Calculated properties

When Ba3CoTa2O9 (P-3m1) is calculated with DFT-r2SCAN, the total magnetic moment per atom is 0.20 Bohr magnetons per atom. Measurements on it find a saturation moment per atom of 0.1033 μB (hexagonal (trigonal) triple perovskite, powder, 2.1 K, magnetisation isotherm). When MnZn12 (Im-3) is calculated with mBEEF, the total magnetic moment per atom is 0.28 Bohr magnetons per atom. When VSe (Cmcm) is calculated with PBEsol+SOC, the total magnetic moment per atom is 0.00 Bohr magnetons per atom. We ran BEEF-vdW on Sc3Co2Ga (P4/mmm) (alternating spin-up and spin-down (110) planes) and found that its total magnetic moment per atom is 0.00 Bohr magnetons per atom. When Fe2Sb3 (R-3c) ((0001)-plane biaxial strain: -0.75%) is calculated with r2SCAN+rVV10, the total magnetic moment per atom is 0.83 Bohr magnetons per atom. When FeCo3Ni (Pmm2) is calculated with DFT-r2SCAN (remark: not the ground state; doubtful: the cells may be in different spin or electronic states, so their differences needn't come from the stated change), the total magnetic moment per atom is 0.62 Bohr magnetons per atom. When CuAl2O4 spinel (under an applied pressure of 3 GPa) is calculated with DFT-PBEsol, the total magnetic moment per atom is 0.14 Bohr magnetons per atom. We ran HSE12 on VAu5As (P4/mmm) (lattice parameters set to VPd5As values) (remark: doubtful: the cell isn't fully relaxed) and found that its total magnetic moment per atom is 0.46 Bohr magnetons per atom. When MoMn2Al5 (I4/mmm) is calculated with DFT-r2SCAN, the total magnetic moment per atom is 0.63 Bohr magnetons per atom. When Fe7Ir3PdNi3 (P4mm) is calculated with DFT-r2SCAN, the total magnetic moment per atom is 1.82 Bohr magnetons per atom. We ran optB88-vdW on beta-O (under an applied pressure of 1 GPa) and found that its total magnetic moment per atom is 1.00 Bohr magnetons per atom. When URh2Ga2 (Fmmm) is calculated with DFT (LDA), the total magnetic moment per atom is 0.00 Bohr magnetons per atom. We ran HSE12s on Sr2CrO3H (Immm) (remark: not the ground state) and found that its total magnetic moment per atom is 0.43 Bohr magnetons per atom. When UPb3 (P4/mmm) is calculated with DFT (LDA), the total magnetic moment per atom is 0.00 Bohr magnetons per atom. When MoMnNi6 (P-6m2) is calculated with DFT-PBEsol, the total magnetic moment per atom is 0.53 Bohr magnetons per atom. We ran DFT-r2SCAN on WTiCrC3 (P-6m2) (P-6m2 ordered phase, 0% dissimilar pairs) and found that its total magnetic moment per atom is 0.03 Bohr magnetons per atom.